DFT results

Crystal, Symmetry, Functional, Remark, Result, experiment
RuGaO4, "P21/c, #14", r2SCAN, -, largest atomic magnetic moment 1.40 μB; μ_0M_s 0.00 T; magnetic energy difference ΔE = E_other − EFM (lowest-energy other order) -157 meV per magnetic atom, -
SrFe2Sb2, I4/mmm, r2SCAN, -, largest atomic magnetic moment 3.01 μB; μ_0M_s 0.00 T; unsigned degree of spin polarisation at EF 0.0 %; magnetic energy difference ΔE = E_other − EFM (lowest-energy other order) -164 meV per magnetic atom, -
Fe2Sr3O4Cl2, "I4/mmm, #139", r2SCAN, -, largest atomic magnetic moment 3.34 μB; μ_0M_s 0.00 T; magnetic energy difference ΔE = E_other − EFM (lowest-energy other order) -184 meV per magnetic atom, ordered moment = 2.82 μB (for Fe)
Hf2CrO6, "P42/mnm, #136", PBE, -, largest atomic magnetic moment 1.72 μB; μ_0M_s 0.22 T; unsigned degree of spin polarisation at EF 100 %; magnetic energy difference ΔE = E_other − EFM (lowest-energy other order) 11 meV per magnetic atom, -
OsFeBa2O6, "Fm-3m, #225", PBE, -, largest atomic magnetic moment 3.58 μB; μ_0M_s 0.00 T; unsigned degree of spin polarisation at EF 0.0 %; magnetic energy difference ΔE = E_other − EFM (lowest-energy other order) -18 meV per magnetic atom, -
TiMnNaF6, "P42nm, #102", r2SCAN, -, largest atomic magnetic moment 4.21 μB; μ_0M_s 0.00 T; magnetic energy difference ΔE = E_other − EFM (lowest-energy other order) -5 meV per magnetic atom, -
Ni13Li5O18, "C2/m, #12", r2SCAN+U, -, largest atomic magnetic moment 1.65 μB; μ_0M_s 0.11 T; unsigned degree of spin polarisation at EF 54 %; magnetic energy difference ΔE = E_other − EFM (lowest-energy other order) -63 meV per magnetic atom, -
Ti7Cl16, "Pnnm, #58", r2SCAN+rVV10, the magnetic order is undecided, largest atomic magnetic moment 1.39 μB; μ_0M_s 0.00 T, -
LiFeSi2O6, C2/c, PBE, -, largest atomic magnetic moment 3.72 μB; μ_0M_s 0.00 T; magnetic energy difference ΔE = E_other − EFM (lowest-energy other order) -35 meV per magnetic atom, -
cesium sodium gadolinium chloride, "Fm-3m, #225", PBE, -, largest atomic magnetic moment 6.88 μB; μ_0M_s 0.25 T; magnetic energy difference ΔE = E_other − EFM (lowest-energy other order) 0.0 meV per magnetic atom, -
Co2Cs3O5, "P212121, #19", r2SCAN+U, -, largest atomic magnetic moment 2.85 μB; μ_0M_s 0.06 T; magnetic energy difference ΔE = E_other − EFM (lowest-energy other order) -272 meV per magnetic atom, -
HfMnO4, "P2/c, #13", r2SCAN+U, -, largest atomic magnetic moment 2.54 μB; μ_0M_s 0.00 T; magnetic energy difference ΔE = E_other − EFM (lowest-energy other order) -22 meV per magnetic atom, -
NiCo3Fe2Ge2, "Pn-3m, #224", r2SCAN, -, largest atomic magnetic moment 3.10 μB; μ_0M_s 1.40 T; unsigned degree of spin polarisation at EF 22 %; magnetic energy difference ΔE = E_other − EFM (lowest-energy other order) 180 meV per magnetic atom, -
AuNiNa2O4, "P2/c, #13", r2SCAN+rVV10, -, largest atomic magnetic moment 0.72 μB; μ_0M_s 0.00 T, -
Fe9Ti3Ge4, "Pm-3m, #221", r2SCAN, -, largest atomic magnetic moment 2.54 μB; μ_0M_s 0.12 T; unsigned degree of spin polarisation at EF 2 %; magnetic energy difference ΔE = E_other − EFM (lowest-energy other order) -40 meV per magnetic atom, -
MgTi2O4, R3m, r2SCAN, -, largest atomic magnetic moment 0.63 μB; μ_0M_s 0.00 T; unsigned degree of spin polarisation at EF 0.0 %; magnetic energy difference ΔE = E_other − EFM (lowest-energy other order) -10.9 meV per magnetic atom, -